{"compound": "Mg16Ge7Si8CN32", "space_group": "Cm", "method": "r2SCANh", "ΔEf [eV atom⁻¹]": -0.94}
{"compound": "Cd2V2O7", "space_group": "C2/m", "method": "r2SCAN meta-GGA", "ΔEf [eV atom⁻¹]": -2.17}
{"compound": "Ca8MnGe7O24", "space_group": "P-1", "method": "r2SCANh", "ΔEf [eV atom⁻¹]": -2.49}
{"compound": "LiSbBr4", "space_group": "P2/m", "method": "r2SCAN+rVV10", "ΔEf [eV atom⁻¹]": -0.99}
{"compound": "HgBiSb", "space_group": "P3m1", "method": "r2SCAN+rVV10", "ΔEf [eV atom⁻¹]": 0.05}
{"compound": "Sr2TaN3", "space_group": "C2/c", "method": "r2SCAN meta-GGA", "ΔEf [eV atom⁻¹]": -1.36}
{"compound": "PrUTe6", "space_group": "Amm2", "method": "r2SCAN+D4", "ΔEf [eV atom⁻¹]": -1.01}
{"compound": "AuF (gold monofluoride)", "space_group": "Fm-3m", "method": "r2SCAN meta-GGA", "ΔEf [eV atom⁻¹]": -0.29}
{"compound": "Ba2Ga6O11", "space_group": "Pnnm", "method": "HSE06 hybrid DFT", "ΔEf [eV atom⁻¹]": -2.23}
{"compound": "johannsenite (CaMnSi2O6)", "method": "r2SCAN+U+rVV10", "ΔEf [eV atom⁻¹]": -3.04, "experiment": "formation enthalpy = -2947.2 kJ/mol, or -3.0546 eV/atom (clinopyroxene, 298 K)"}
{"compound": "Sm2Mn2Fe15", "space_group": "R-3m", "method": "r2SCAN meta-GGA", "ΔEf [eV atom⁻¹]": 0.06}
{"compound": "In2S3", "space_group": "I41/amd", "system": "no spin", "method": "r2SCAN+rVV10", "ΔEf [eV atom⁻¹]": -0.78, "experiment": "In2S3 (I41/amd): formation enthalpy = -356 kJ/mol, or -0.738 eV/atom"}
{"compound": "InVO4 (indium orthovanadate)", "space_group": "Cmcm", "method": "r2SCAN+rVV10", "ΔEf [eV atom⁻¹]": -2.31}
{"compound": "Ni3Pt4Sn", "space_group": "I4/mmm", "method": "r2SCAN meta-GGA", "ΔEf [eV atom⁻¹]": -0.22}
{"compound": "TlTa2S4", "space_group": "Imm2", "method": "r2SCAN+rVV10", "ΔEf [eV atom⁻¹]": -1.15}
{"compound": "TiRh36Sn23", "space_group": "R3", "method": "r2SCAN meta-GGA", "ΔEf [eV atom⁻¹]": -0.36}
{"compound": "BaMo3Te3", "space_group": "P63/m", "method": "r2SCAN+rVV10", "ΔEf [eV atom⁻¹]": -0.73}
{"compound": "Fe3AuN", "space_group": "Pm-3m", "method": "r2SCAN meta-GGA", "ΔEf [eV atom⁻¹]": -0.08}
{"compound": "CaCd3S4", "space_group": "P-43m", "method": "r2SCAN+rVV10", "ΔEf [eV atom⁻¹]": -1.10}
{"compound": "CuGa5Te8", "space_group": "P-42m", "method": "HSE06 hybrid DFT", "ΔEf [eV atom⁻¹]": -0.42}
{"compound": "MoRu6In5", "space_group": "Cmmm", "method": "r2SCAN meta-GGA", "ΔEf [eV atom⁻¹]": -0.02}
{"compound": "LaCo2As2", "space_group": "I4/mmm", "method": "r2SCAN meta-GGA", "ΔEf [eV atom⁻¹]": -0.76}
{"compound": "NaNbO3 (sodium metaniobate)", "space_group": "R3c", "method": "HSEsol", "ΔEf [eV atom⁻¹]": -2.65, "experiment": "NaNbO3 (orthorhombic perovskite, Pbcm): formation enthalpy = -1299 kJ/mol, or -2.692 eV/atom (powder, 298 K, oxide melt solution calorimetry with thermochemical cycle)"}
{"compound": "Cu3AsTe4", "space_group": "Cm", "method": "r2SCAN+rVV10", "ΔEf [eV atom⁻¹]": 0.07}